Simulation summary

## Ag12In3Sn [P4/mmm]
BLYP results
mean density of states in a window of roughly ±0.4 eV centred on E_F: 0.299 states/eV per atom

## TaVO4 [Pmn21], on the lattice of TaNbO4
PBEsol results
mean density of states in a window of roughly ±0.4 eV centred on E_F: 0.368 states/eV per atom
spin polarisation near the Fermi level: 64.16 %
maximum local spin moment: 1.723 μ_B

## Ti9O17 [P-1, #2], under biaxial strain of +2% in the (010) plane, other dimensions fixed
PBEsol results
mean density of states in a window of roughly ±0.4 eV centred on E_F: 0.536 states/eV per atom
strain energy: 11.73 meV atom⁻¹
mean in-plane normal stress in the tension-positive convention: 8.418 GPa

## Nb2NiAl3 [P6_3/mmc, #194]
r²SCAN-L results
mean density of states in a window of roughly ±0.4 eV centred on E_F: 0.502 states/eV per atom

## Ti4CoIr8Al3 [P4/mmm, #123], at 8 GPa
PBEsol results
mean density of states in a window of roughly ±0.4 eV centred on E_F: 0.718 states/eV per atom
spin polarisation near the Fermi level: -16.59 %
maximum local spin moment: 1.896 μ_B

## UAu2Si2 [I4/mmm, #139]
r²SCAN results
mean density of states in a window of roughly ±0.4 eV centred on E_F: 0.542 states/eV per atom
maximum local spin moment: 2.603 μ_B
lab value: ordered moment 0.9 μB (tetragonal ThCr2Si2 type, single crystal, for U, 2 K, single-crystal neutron diffraction with bulk magnetization)

## RhSn2 [Cmce, #64], under biaxial strain of +1% in the (010) plane
r²SCAN results
mean density of states in a window of roughly ±0.4 eV centred on E_F: 0.356 states/eV per atom
strain energy: 2.517 meV atom⁻¹
mean in-plane normal stress in the tension-positive convention: 1.975 GPa

## TiZr15 [Pm-3m, #221]
HSE06 results
mean density of states in a window of roughly ±0.4 eV centred on E_F: 1.551 states/eV per atom

## TaNbWMo [F-43m, #216]
HSE12s results
mean density of states in a window of roughly ±0.4 eV centred on E_F: 0.666 states/eV per atom

## In3Al2GaN5As [Cm, #8]
r²SCAN results
mean density of states in a window of roughly ±0.4 eV centred on E_F: 0.074 states/eV per atom

## Y4In2O [P2_1/m, #11]
vdW-DF2 results
mean density of states in a window of roughly ±0.4 eV centred on E_F: 0.715 states/eV per atom

## Ba6Sr5CaMg4 [C2/m, #12], under biaxial strain of +2% in the (010) plane
BEEF-vdW results
mean density of states in a window of roughly ±0.4 eV centred on E_F: 1.330 states/eV per atom

## Ti2W2CoPt3Si8 [C2/m, #12], at 16 GPa
PBEsol results
mean density of states in a window of roughly ±0.4 eV centred on E_F: 0.461 states/eV per atom

## RbK2P [P4/mmm, #123], P4/mmm atomic arrangement with 67% mixed pairs
r²SCAN+SOC results
mean density of states in a window of roughly ±0.4 eV centred on E_F: 0.385 states/eV per atom

## SnSTe [F-43m]
vdW-DF3-opt2 results
mean density of states in a window of roughly ±0.4 eV centred on E_F: 0.349 states/eV per atom

## AgSb2Br12 [P-1, #2], under biaxial strain of +2.4% in the (001) plane, other dimensions fixed
LDA results
mean density of states in a window of roughly ±0.4 eV centred on E_F: 0.601 states/eV per atom

## TaSn3S7Te [P3m1, #156]
HSE06+D3(BJ) results
mean density of states in a window of roughly ±0.4 eV centred on E_F: 0.253 states/eV per atom

## InGa6Sb5As2 [R3m, #160]
SOGGA results
mean density of states in a window of roughly ±0.4 eV centred on E_F: 0.053 states/eV per atom

## HfZr2Ni4Ge4 [Immm], +1% uniaxial strain along [100]
HSE06 results
mean density of states in a window of roughly ±0.4 eV centred on E_F: 0.298 states/eV per atom
strain energy: 1.059 meV atom⁻¹
applied uniaxial stress (σ > 0 for tension): 2.275 GPa

## Nb3Mo2Cu [Cmmm]
r²SCAN results
mean density of states in a window of roughly ±0.4 eV centred on E_F: 0.750 states/eV per atom

## Mg2Pt9Au [P4/mmm, #123]
HSE06 results
mean density of states in a window of roughly ±0.4 eV centred on E_F: 0.607 states/eV per atom
polycrystalline shear modulus in the Voigt-Reuss-Hill approximation: 64.09 GPa
Hill Young's modulus E_H: 175.0 GPa
elastic tensor component C11: 280.0 GPa
elastic tensor component C12: 190.2 GPa
elastic tensor component C13: 180.5 GPa

## Zr4Ti4Ag3Hg [I4mm, #107]
HSE06 results
mean density of states in a window of roughly ±0.4 eV centred on E_F: 0.480 states/eV per atom

## SrLaVO4 [I4mm, #107]
r²SCAN results
mean density of states in a window of roughly ±0.4 eV centred on E_F: 0.229 states/eV per atom
spin polarisation near the Fermi level: 98.88 %
maximum local spin moment: 1.544 μ_B

## Cu2NI [P-6m2, #187]
PBEsol results
mean density of states in a window of roughly ±0.4 eV centred on E_F: 0.407 states/eV per atom

## Sb5Ga3N4As4 [R3m, #160]
PBEsol results
mean density of states in a window of roughly ±0.4 eV centred on E_F: 0.261 states/eV per atom

## HfTi2Zn2Al2 [C2/m, #12]
PBEsol results
mean density of states in a window of roughly ±0.4 eV centred on E_F: 0.746 states/eV per atom

## Co11Si5 [Pm-3m]
HSE06 results
mean density of states in a window of roughly ±0.4 eV centred on E_F: 0.134 states/eV per atom
spin polarisation near the Fermi level: 49.21 %
maximum local spin moment: 2.234 μ_B

## In2SnGeGa2Se6 [Amm2], +1.5% biaxial strain in the (001) plane
MGGAC results
mean density of states in a window of roughly ±0.4 eV centred on E_F: 0.354 states/eV per atom

## Mn4P3 [C2/m, #12]
SOGGA results
mean density of states in a window of roughly ±0.4 eV centred on E_F: 0.835 states/eV per atom
spin polarisation near the Fermi level: -9.81 %
maximum local spin moment: 2.692 μ_B

## ZrPd6Ga [Cmmm], P4/mmm order
HISS results
mean density of states in a window of roughly ±0.4 eV centred on E_F: 0.167 states/eV per atom

## Ta10Nb3 [P-1, #2]
BEEF-vdW results
mean density of states in a window of roughly ±0.4 eV centred on E_F: 1.352 states/eV per atom

## WV3O8 [P2/m], +3.6% shear strain between [010] and [001]
SCAN results
mean density of states in a window of roughly ±0.4 eV centred on E_F: 0.356 states/eV per atom
spin polarisation near the Fermi level: 88.65 %
maximum local spin moment: 1.401 μ_B